{"formula": "perovskite yttrium orthoscandate(1 0 0) surface", "case": "8.6 Å thick film", "xc": "PET-OMat-S (machine-learned potential)", "surface energy per unit area [J/m2]": 1.21}
{"formula": "O8 Sn3 Zr1", "sg": "I-42m, no. 121", "xc": "PBE", "mean electronic dielectric constant ε_∞": 5.423, "isotropically averaged refractive index n(λ → ∞)": 2.329}
{"formula": "Ba1 In4(1 0 0) surface", "sg": "I4/mmm, no. 139", "case": "9.9 Å thick film", "xc": "PBEsol", "average nearest-neighbor distance ⟨d_NN⟩ [Å]": 3.098, "slab thickness between the outermost nuclei [Å]": 7.879, "minimum nearest-neighbour distance [Å]": 2.906}
{"formula": "corundum (aluminum(III) oxide)", "case": "(0001) surface, 4.4 Å thick film", "xc": "PBEsol+D3(BJ)", "EA [eV]": 2.22, "expt.": "Al2O3 (phase not stated): electron affinity 1.92 eV"}
{"formula": "Si2SnGe", "sg": "Pmm2", "case": "In substituting for Si (next to 4 Sn), 1 in 12", "xc": "PET-OMat-S (machine-learned potential)", "ΔE_sub [eV]": 0.53}
{"formula": "CrB-type calcium monosilicide(0 0 1) surface", "sg": "Cmcm, no. 63", "case": "5.8 Å thick film", "xc": "PBE+rVV10L", "DOS within ~0.2 eV of E_F [states/eV per atom]": 1.088}
{"formula": "Ni1 O3 P1", "sg": "C2/m, no. 12", "case": "two-dimensional (2D) nanosheet, 2-layer slab", "xc": "PBE+U", "remark": "not the ground state", "total magnetic moment per atom [μB/atom]": 0.40}
{"formula": "Ru2Al3", "sg": "I4/mmm", "case": "(001) surface, 21.4 Å film", "xc": "PBEsol", "remark": "doubtful", "DOS within ~0.2 eV of E_F [states/eV per atom]": 0.231}
{"formula": "orthorhombic germanium(II) sulfide", "sg": "Pnma, no. 62", "case": "two-dimensional (2D) nanosheet, 2-layer slab", "xc": "HSE06@PBE", "EA [eV]": 3.18, "expt.": "GeS (Pnma): electron affinity 4.11 eV (photoemission ionisation energy minus band gap)"}
{"formula": "L12 ScPd3", "sg": "Pm-3m, no. 221", "case": "neutral vacancy on the Sc sublattice, 32-atom simulation cell", "xc": "PBE", "remark": "doubtful", "DOS within ~0.4 eV of E_F [states/eV per atom]": 0.719}
{"formula": "Ga5P2As3", "sg": "Imm2", "case": "(100) surface, 3.9 Å film", "xc": "PBEsol", "VBM depth below vacuum [eV]": 5.35}
{"formula": "Au1 Pd1", "sg": "R-3m, no. 166", "case": "substitutional Pt on the Au site, +0.8% equibiaxial strain in (0001) ∥ cubic {111}, replacing 1 in every 16", "xc": "PBEsol", "unit-cell parameter a [Å]": 2.840, "unit cell dimension c [Å]": 13.58, "⟨d⟩ from the doped site to its 12 NNs [Å]": 2.802, "atomic volume change ΔΩ/Ω_0 [%]": -0.196}
{"formula": "Cu1 Fe1 Mg1 Mo1(1 1 0) surface", "sg": "P4mm, no. 99", "case": "3.7 Å thick film", "xc": "PBEsol", "calculated VBM–CBM gap [eV]": 0.00}
{"formula": "Fe1 Nb1 O6 Pb2", "sg": "Pmm2, no. 25", "case": "substitutional N on the O site (next to 2 Nb), 8.33% N doping", "xc": "PBEsol", "remark": "not the ground state", "unit-cell parameter a [Å]": 3.975, "lattice parameter b [Å]": 7.835}
{"formula": "Li2MgZrO4", "sg": "I-4m2", "xc": "PBEsol", "heat of formation [eV/atom]": -2.77}
{"formula": "HfPtSe3Te", "sg": "Pm", "xc": "r²SCAN+D3(BJ)", "unit-cell parameter a [Å]": 6.142, "lattice parameter b [Å]": 3.773, "unit cell dimension c [Å]": 6.252, "ρ_calc [g/cm3]": 8.460, "average nearest-neighbor distance ⟨d_NN⟩ [Å]": 2.571, "lattice parameter β (conventional cell) [degrees]": 90.55}